| Crystal | Symmetry | System | Theory | Result | measured |
|---|---|---|---|---|---|
| rutile SnO2 | P42/mnm | +0.5% biaxial strain in the (001) plane | GGA-PBE | cell volume per atom 12.7 Å³/atom | unstrained SnO2 (P42/mnm): volume = 11.92 Å³/atom (diffraction) |
| NiPt | R-3m, No. 166 | on the lattice of IrPt | LDA | mean nearest-neighbour distance 2.721 Å; average nearest-neighbor distance at the 12-coordinate Ni site 2.731 Å | - |